Simulation summary

crystal & symmetry & case & functional & remark & result & experimental value \\
\hline
V5Ir & Cmmm & - & HSE03+SOC & - & calculated Eg 0.00 eV & - \\
Ti5Mo & P4/mmm & - & r²SCAN+SOC & - & volume per atom 16.9 A^3/atom & - \\
Ca2SnO4 & Imma & - & r2SCAN & - & volume per atom 14.6 A^3/atom & Ca2SnO4 (Pbam): volume = 13.02 Å³/atom (diffraction) \\
AsGaO2S & P4mm & - & MACE-MPA-0 (machine-learned potential) & - & min. optical phonon freq. at Γ (imag. as negative) -194.2 1/cm & - \\
Cu2CdSiSe4 & I-42m & - & LDA & - & average electron effective mass 0.05 m_e & - \\
PtBiTe & Pmn21 & keeping the PtSbTe lattice & PBEsol & - & min. optical phonon freq. at Γ (imag. as negative) 50.82 1/cm & - \\
MgBe2Zn2S5 & R3m & - & HSE06 & - & calculated minimum direct band gap 4.045 eV & - \\
Ni3Zn & Pm-3m & keeping the Ni3Al lattice & r2SCAN & - & magnetic moment per atom 0.36 μB/atom & - \\
Li2InBiCl6 & R-3 & - & SevenNet-l3i5 (machine-learned potential) & - & min. optical phonon freq. at Γ (imag. as negative) 37.45 1/cm & - \\
KNaLiVTe4 & I-4 & - & HSEsol & - & calculated Eg 1.20 eV & - \\
Ba3SrTa2O9 & P-3m1 & under biaxial strain of +2% in the (0001) plane & HSE06 & - & calculated minimum direct band gap 4.820 eV & - \\
rock-salt ZnSe & - & under biaxial strain of +2% in the (001) plane & HSE06 & - & calculated Eg 0.00 eV & unstrained ZnSe (phase not stated): band gap = 2.7 eV (300 K, direct; zincblende and wurtzite not distinguished) \\
Cu7Co & Fm-3m & keeping the Rh7Co lattice & PBEsol & - & calculated Eg 0.00 eV & - \\
LaCu2Zn2 & I4/mmm & - & PET-OMAD-S (machine-learned potential) & - & min. optical phonon freq. at Γ (imag. as negative) 86.35 1/cm & - \\
BaInCu2 & R3m & - & PBEsol & without LO-TO splitting & highest-frequency Γ mode without LO–TO splitting 191 1/cm & - \\
SrGa4O7 & C2/c & +1.5% uniaxial strain along [010], other dimensions held & HSE06+BSE & - & n at 589 nm including e–h interaction 1.837 & - \\
Li2TeIBr5 & Cm & +1% uniaxial strain along [100] & rVV10 & - & volume per atom 29.2 A^3/atom & - \\
FePb2 & P42/mnm & - & optB88-vdW & not the ground state; doubtful: it includes the strain energy of another functional's geometry & formation energy from the elements 0.51 eV/atom & - \\
LiAg2La3O6 & C2/m & - & r2SCAN & - & density 5.350 g/cc; mean NN distance 2.079 Å; unit-cell edge length a 6.599 Å; b-axis length 11.43 Å; unit-cell edge length c 6.440 Å; cell angle beta (conventional cell) 110.0 deg & - \\
SnPtS2Te2 & P2/m & - & HSE12s & - & calculated Eg 0.62 eV & - \\
CrIr3 & Pm-3m & under biaxial strain of -1.5% in the (110) plane & LDA & - & near-Fermi-level density of states (DOS, window half-width ≈ 0.2 eV) 0.733 states/eV per atom; average Fermi velocity 5.456 10⁵ m/s; degree of spin polarisation around EF 33.76 %; maximum site-projected spin moment 1.296 Bohr magnetons; strain-induced change in total energy 16.33 meV atom⁻¹; mean biaxial stress (tension positive) -13.28 GPa & - \\
Co2Pt8ZnCd & I4/mmm & at a pressure of 5 GPa & MVS & - & magnetic moment per atom 0.50 μB/atom & - \\
Cr3N & P6322 & ε_biax = -4.5% in the (0001) plane, all other strains zero & PBEsol & - & min. optical phonon freq. at Γ (imag. as negative) 166.2 1/cm & - \\
GeHf3O8 & P2/m & - & DD-PBE0 & - & calculated Eg 4.67 eV & - \\